Simulation summary

When NaCaVO4 [Cmcm] is calculated with PBEsol, the mean atomic volume is 13.7 Å3/atom. Experimentally, it has a volume of 13.80 Å³/atom (diffraction).
When NaTaS2 [P63/mmc] (temperature: 300) is calculated with r2SCAN, the relative weight of four-phonon processes in the scattering of heat-conducting phonons at 300 K (r2SCAN Boltzmann transport) is 7 % and the Λ50 at 300 K (phonon BTE, r2SCAN) is 68.5 nm.
When Li2RhF [R-3m] is calculated with PBEsol, the square-wire resistivity ρ (w = 8 nm, T = 300 K) is 14.8 uOhm cm.
We ran PBEsol on OsO2Cl [P4/mmm] (wavelength: 633, thickness: 20) and found that its lowest plasma energy Ep over electric-field directions is 6.51 eV, its optical reflectance for 633 nm light is 75 %, its localized surface plasmon resonance quality factor −ε1/ε2 at 633 nm is 2.85, its L* value is 88, its a* (redness/greenness) is -2 and its b* component in CIE L*a*b* color space is 8.
When GaGeTe [P-3m1] is calculated with r2SCAN+rVV10, the calculated bandgap energy is 0.86 eV.
We ran r2SCAN on UIr3B2 [P6/mmm] and found that its current spin polarization (I_maj − I_min)/(I_maj + I_min) is 0.0 %, its smallest principal plasma frequency is 2.26 eV, its ħω_p (largest principal component) is 5.89 eV, its resistivity–mean free path product is 17.8 10⁻¹⁶ Ω m², its resistivity–mean free path product along the most favorable axis is 7.8 10⁻¹⁶ Ω m² and its ρ0λ along the worst transport axis is 48.9 10⁻¹⁶ Ω m².
We ran r2SCAN+rVV10 on ZnBeTe2 [I-42d] and found that its mean atomic volume is 25.1 Å3/atom.
When BaLa3Bi4 [Pm-3m] is calculated with isotropic Eliashberg theory in PBEsol, with spin-orbit coupling, the Tc (iso. Eliashberg, w/ SOC) is 0.0 K.
We ran PBEsol on TcPtB [R-3m] and found that its calculated density is 14.26 g/cc and its N(EF) is 0.82 per eV per atom.
When AuHgGaP2 [I212121] is calculated with r2SCAN, the ΔHf is -0.04 eV/atom.
We ran r2SCAN+D4 on Cu2SO4 [Fddd] and found that its effective mass of electrons is 0.85 m0.
We ran r2SCAN+rVV10 on Cs3PtGe4 [P42/mcm] and found that its ΔHf is -0.20 eV/atom.